First-principles data

Compound, Space group, System, Method, Volume [Å³ per atom], measured
Sn₂Ge₅Si, "Pmm2, orthorhombic", -, PET-OMat-S (machine-learned potential), 26, -
Ca₃Ti₂O₇, "Imm2, orthorhombic", -, GGA-PBEsol, 12, -
Ba₂FePbO₆, "P4/mmm, tetragonal", -, GGA-PBEsol, 14, -
Co₃Ni₃Cu, "Cm, monoclinic", -, r²SCAN, 11, -
Sn₄PbMgSe₆, "C2/m, monoclinic", -, r²SCAN, 27, -
HgSbSe2I, C2/m, -, GGA-PBEsol, 29, -
WNi₂Si₃, "Pmc2₁, orthorhombic", biaxially strained by +0.75% in the (100) plane, GGA-PBEsol, 13, -
K₂TlAs, "Amm2, orthorhombic", -, WC, 35, -
NaZnSb (sodium zinc antimonide), "P4/nmm, tetragonal", biaxially strained by +1.5% in the (001) plane, LDA, 23, unstrained NaZnSb (P4/nmm): volume 24.61 Å³/atom (diffraction)
BaTaO₃, "Pm-3m, cubic", -, GGA-PBEsol, 14, -
Ag₃InSn₃Bi, "Pmm2, orthorhombic", under 4.5 GPa pressure, GGA-PBEsol, 22, -
Hf₄NiP, "P4/mcc, tetragonal", -, BEEF-vdW, 18, -